Calculated properties

compound & space group & system & method & remark & average volume per atom [Å³/atom] & measured \\
\hline
AuZn5 & P-62m & at 10 GPa & TM & doubtful: the cell isn't fully relaxed & 13.2 & - \\
Cs$_{2}$SrZnI$_{2}$Br$_{4}$ & I4/mmm & - & M06-SX & - & 38.4 & - \\
SrCdSi & P6$_{3}$/mmc & - & PET-OMat-S (machine-learned potential) & - & 27.0 & - \\
LaNi$_{2}$PC & Cmcm & - & hybrid DFT (HSE06) & - & 14.0 & - \\
MgZn3S3Te & Amm2 & - & rMS-RPBEl & - & 23.2 & - \\
Ti$_{3}$Cd & P6$_{3}$/mmc & - & vdW-DF2 & - & 19.0 & - \\
K$_{2}$AgSb & Cmcm & under uniaxial strain of -1.5% in the [100] direction & DFT (PBEsol) & - & 32.7 & unstrained K2AgSb (C2221): volume = 33.97 Å³/atom (diffraction) \\
In$_{2}$Ga$_{2}$AsSb$_{3}$ & Pm & - & DFT (LDA) & - & 29.1 & - \\
LiLuS2 & P-3m1 & - & SevenNet-0 (machine-learned potential) & - & 20.0 & - \\
La$_{2}$Ni$_{8}$SiGe & Immm & - & r2SCAN+rVV10 & - & 14.2 & - \\
SrMgTaPt2 & I-4m2 & - & HSE12s & - & 21.5 & - \\
TiCoPtGa & I-4m2 & at 4 GPa & hybrid DFT (HSE06) & - & 13.2 & - \\
NiIn$_{4}$Cu$_{2}$ & I4/mmm & - & DFT (r2SCAN) & - & 17.9 & - \\
ZrNb3C3 & R3m & at 1.5 GPa & DFT (PBEsol) & - & 12.6 & - \\
TiAu$_{3}$In$_{2}$ & P4/mmm & - & MACE-MPA-0 (machine-learned potential) & - & 19.6 & - \\
Zr$_{2}$S$_{3}$Se & P$\bar{3}$m1 & - & HSE06+D3(BJ) & - & 22.0 & - \\
cubic perovskite LaFeO$_{3}$ & - & - & BLYP & - & 12.2 & LaFeO3 (Pnma): volume = 12.14 Å³/atom (275 K, diffraction) \\
NaAlAsH & P63mc & at 12 GPa & PBE0 & - & 15.0 & - \\
Ge3Si & P-4m2 & -1.5% uniaxial strain along [001] & PET-OMAD-S (machine-learned potential) & - & 21.8 & - \\
La$_{2}$Zr$_{2}$O$_{5}$Te$_{2}$ & I4/mmm & under an applied pressure of 9 GPa & DFT (r2SCAN) & - & 18.9 & - \\
Zr$_{2}$Zn$_{2}$GaAl & P$\bar{6}$m2 & - & hybrid DFT (HSE06) & - & 17.4 & - \\
Lu$_{3}$NbO$_{7}$ & Cmcm & - & B3LYP & - & 12.9 & - \\
MgGa$_{2}$GeN$_{4}$ & I$\bar{4}$2m & under uniaxial strain of -0.5% in the [001] direction & DFT (PBEsol) & - & 11.5 & - \\
AuAgIn$_{3}$Sn & Pmm2 & under an applied pressure of 3 GPa & hybrid DFT (HSE06) & - & 23.4 & - \\